First-principles data

InGaO3 in Cm
functional: PET-MAD-S 1.6 (machine-learned potential)
volume: 11.9 Å³ per atom
experiment: InGaO3 (P63/mmc): volume = 11.42 Å³/atom (diffraction)

HfWO<sub>5</sub> in I4mm, #107
functional: DFT (PBE)
volume: 19.6 Å³ per atom